First-principles data

HfO₆Sr₂Ti in Amm2, biaxial ε∥ = -0.8%, (001) plane | GGA-PBEsol | a-axis length: 7.857 Å | b-axis length: 5.650 Å | lattice constant c: 5.774 Å | crystallographic density Dx: 6.448 g/cm³ | nearest-neighbor distance averaged over all atoms: 2.066 Å | shortest O–neighbor distance in the first coordination shell: 1.857 Å
ReS₃SeSn in P3m1, biaxial ε∥ = +0.75%, (0001) plane | PBE+D3(BJ) | a-axis length: 3.471 Å | lattice constant c: 23.56 Å | crystallographic density Dx: 6.485 g/cm³ | nearest-neighbor distance averaged over all atoms: 2.526 Å | shortest S–neighbor distance in the first coordination shell: 2.423 Å | longest center-to-vertex distance in the S coordination polyhedron: 2.595 Å
Hf₅N₂Sc₂Zr in Amm2 | GGA-PBEsol | a-axis length: 9.502 Å | b-axis length: 3.165 Å | lattice constant c: 11.98 Å | crystallographic density Dx: 10.15 g/cm³ | nearest-neighbor distance averaged over all atoms: 2.352 Å | shortest Hf–neighbor distance in the first coordination shell: 2.166 Å
CoNiSi₄Zr₂ in Pm | GGA-PBEsol | a-axis length: 5.187 Å | b-axis length: 3.692 Å | lattice constant c: 6.108 Å | crystallographic density Dx: 5.859 g/cm³ | nearest-neighbor distance averaged over all atoms: 2.388 Å | β (conventional cell): 92.19 deg
PtSi₄Ti in F222, external pressure of 20 GPa | GGA-PBEsol | a-axis length: 4.542 Å | b-axis length: 7.612 Å | lattice constant c: 8.822 Å | crystallographic density Dx: 7.738 g/cm³ | nearest-neighbor distance averaged over all atoms: 2.513 Å | average distance from the Pt site to its 10 nearest neighbors: 2.576 Å
Mo₂Se₈VW in P6̄m2, biaxial ε∥ = +1.5%, (0001) plane | PBE+D3(BJ) | a-axis length: 3.331 Å | lattice constant c: 25.07 Å | crystallographic density Dx: 7.297 g/cm³ | nearest-neighbor distance averaged over all atoms: 2.527 Å | shortest Mo–neighbor distance in the first coordination shell: 2.536 Å | longest center-to-vertex distance in the Mo coordination polyhedron: 2.537 Å
As₇Cu₉Mn₃Nd₂ in Pm | GGA-PBE | a-axis length: 9.909 Å | b-axis length: 3.990 Å | lattice constant c: 9.922 Å | β (conventional cell): 119.9 deg
Rb2V3O8 in P4bm | PBE+U | a-axis length: 9.055 Å | lattice constant c: 5.803 Å
klockmannite CuSe, starting from the P63/mmc structure | PBE+D3(BJ) | a-axis length: 3.977 Å | lattice constant c: 17.21 Å | crystallographic density Dx: 6.023 g/cm³ | nearest-neighbor distance averaged over all atoms: 2.357 Å | smallest separation between any copper atom and another atom: 2.296 Å [expt.: a = 3.94, c = 17.26 Å (hexagonal), density = 6 g/cm³]
As₃BIn₂ in P3m1, biaxial ε∥ = +1%, (0001) plane | GGA-PBE | a-axis length: 4.109 Å | lattice constant c: 10.12 Å | crystallographic density Dx: 5.220 g/cm³ | nearest-neighbor distance averaged over all atoms: 2.397 Å | shortest In–neighbor distance in the first coordination shell: 2.604 Å | longest center-to-vertex distance in the In coordination polyhedron: 2.666 Å
2H-S₂Sn, biaxial ε∥ = +1%, (0001) plane | PBE+D3(BJ) | a-axis length: 3.707 Å | lattice constant c: 5.721 Å | crystallographic density Dx: 4.460 g/cm³ | nearest-neighbor distance averaged over all atoms: 2.594 Å | shortest Sn–neighbor distance in the first coordination shell: 2.594 Å | longest center-to-vertex distance in the Sn coordination polyhedron: 2.594 Å [expt.: unstrained S2Sn (2H, P-3m1): a = 3.638 Å; unstrained S2Sn (P-3m1): density = 4.5 g/cm³ (288 to 298 K)]
InGaAsSb in Pmm2 | GGA-PBEsol | a-axis length: 4.286 Å | b-axis length: 4.324 Å | lattice constant c: 6.130 Å | crystallographic density Dx: 5.573 g/cm³ | nearest-neighbor distance averaged over all atoms: 2.582 Å
BaCaO₆Ti₂ in Fm3̄m, biaxial ε∥ = -1.5%, (111) plane | r²SCAN | a-axis length: 7.803 Å | crystallographic density Dx: 5.163 g/cm³ | nearest-neighbor distance averaged over all atoms: 2.108 Å | shortest O–neighbor distance in the first coordination shell: 1.950 Å | longest center-to-vertex distance in the O coordination polyhedron: 1.951 Å | strain component in the direction normal to (111): 0.947 %
O₃Y₂ in R3̄c, biaxial ε∥ = -2.4%, (112̄0) plane | GGA-PBE | a-axis length: 5.729 Å | lattice constant c: 14.82 Å | crystallographic density Dx: 5.229 g/cm³ | nearest-neighbor distance averaged over all atoms: 2.217 Å | shortest O–neighbor distance in the first coordination shell: 2.216 Å | longest center-to-vertex distance in the O coordination polyhedron: 2.360 Å [expt.: unstrained O3Y2 (cubic, Ia-3): density = 5.033 g/cm³]
Na₂O₂Pt in Immm, uniaxially strained by +1.5% along [001] | GGA-PBE | a-axis length: 3.165 Å | b-axis length: 4.627 Å | lattice constant c: 9.727 Å | crystallographic density Dx: 6.366 g/cm³ | nearest-neighbor distance averaged over all atoms: 2.180 Å | shortest O–neighbor distance in the first coordination shell: 2.071 Å [expt.: Na2O2Pt (Immm): a = 3.119, b = 4.585, c = 9.588 Å (diffraction, on the paper's own axes)]
CdZnSSe in P3m1 | GGA-PBE | a-axis length: 4.085 Å | lattice constant c: 6.820 Å | crystallographic density Dx: 4.867 g/cm³ | nearest-neighbor distance averaged over all atoms: 2.482 Å | shortest Zn–neighbor distance in the first coordination shell: 2.453 Å | longest center-to-vertex distance in the Zn coordination polyhedron: 2.474 Å
antiperovskite Sc3InB in Pm-3m, at 6 GPa | r²SCAN | a-axis length: 4.588 Å | crystallographic density Dx: 4.480 g/cm³ | nearest-neighbor distance averaged over all atoms: 2.484 Å [expt.: Sc3InB (Pm-3m) at ambient pressure: a = 4.56 Å (diffraction)]
Ge₄Si₅Sn₃ in P3m1 | GGA-PBEsol | a-axis length: 4.074 Å | lattice constant c: 20.26 Å | crystallographic density Dx: 4.489 g/cm³ | nearest-neighbor distance averaged over all atoms: 2.459 Å | shortest Si–neighbor distance in the first coordination shell: 2.371 Å | longest center-to-vertex distance in the Si coordination polyhedron: 2.536 Å
SrCo8P5 in Pmmn | GGA-PBE | a-axis length: 3.546 Å | b-axis length: 10.51 Å | lattice constant c: 9.284 Å
rocksalt PbS | GGA-PBE | a-axis length: 6.007 Å | crystallographic density Dx: 7.331 g/cm³ | nearest-neighbor distance averaged over all atoms: 3.004 Å [expt.: a = 5.93 Å (single crystal, 300 K), density = 7.5 g/cm³ (300 K)]
CrGe₁₄Re₇ in Cm | GGA-PBE | a-axis length: 24.18 Å | b-axis length: 3.279 Å | lattice constant c: 8.627 Å | β (conventional cell): 93.00 deg
ordered Ge₀.₂₅Si₀.₇₅O₂ in C2, biaxial ε∥ = -1.5%, (001) plane | GGA-PBEsol | a-axis length: 7.001 Å | b-axis length: 6.997 Å | lattice constant c: 6.996 Å | crystallographic density Dx: 2.761 g/cm³ | nearest-neighbor distance averaged over all atoms: 1.634 Å | shortest O–neighbor distance in the first coordination shell: 1.620 Å
ordered Si₀.₁₂₅Ge₀.₈₇₅ in Pmm2, biaxial ε∥ = +2%, (100) plane | GGA-PBE | a-axis length: 4.019 Å | b-axis length: 8.283 Å | lattice constant c: 5.820 Å | crystallographic density Dx: 4.599 g/cm³ | nearest-neighbor distance averaged over all atoms: 2.488 Å | shortest Ge–neighbor distance in the first coordination shell: 2.465 Å
Cl₄I₂Li₃Na₃ in P2/m, biaxial ε∥ = +3%, (100) plane | GGA-PBEsol | a-axis length: 6.796 Å | b-axis length: 4.116 Å | lattice constant c: 9.982 Å | crystallographic density Dx: 2.887 g/cm³ | nearest-neighbor distance averaged over all atoms: 2.705 Å | shortest Cl–neighbor distance in the first coordination shell: 2.570 Å